With HSE06+D3(BJ), we obtain for TiPtSSe₃ in Pm, No. 6 a calculated Eg of 0.2 eV.
With LDA, we obtain for MgCu₂O₄ in I4₁/a, No. 88 a calculated Eg of 0.6 eV.
With HSE06, we obtain for Ru3Ni in P-6m2 a calculated Eg of 0.0 eV.
With LDA, we obtain for rock-salt HfN ((111) biaxial strain, ε = +1%) a calculated Eg of 0.0 eV. In experiments on unstrained HfN (Fm-3m), the band gap is 0 eV (a metal, no gap).
With HSE06, we obtain for beta-Si₃N₄ (pressure: 6 GPa) a calculated Eg of 5.9 eV. In experiments on Si3N4 (amorphous) at ambient pressure, the band gap is 5.0 eV (stoichiometric).
Calculations on TaPtAl in F-43m (-3.6% uniaxial strain along [110], other dimensions held) with HSE06 yield a calculated Eg of 0.8 eV.
With HSE06, we obtain for SiC in I2₁2₁2₁, No. 24 (biaxially strained by +1% in the (001) plane, cell otherwise fixed) a calculated Eg of 0.2 eV. Measurements on unstrained SiC (phase not stated) find a band gap of 3.26 eV.
With mBJ, we obtain for AlTaO₄ in P2/c, No. 13 a calculated Eg of 5.0 eV.
Calculations on Sc4SiSeS2 in P2/m with HSE06 yield a calculated Eg of 0.0 eV.
With HISS+SOC, we obtain for ZrGe2O6 in P-31m (+2.25% shear strain between [11-20] and [0001]) a calculated Eg of 6.2 eV.
With r²SCAN, we obtain for Hf₄AgCu in P4/mmm, No. 123 a calculated Eg of 0.0 eV.
With TASK, we obtain for antiperovskite Mg₃NAs a calculated Eg of 2.9 eV.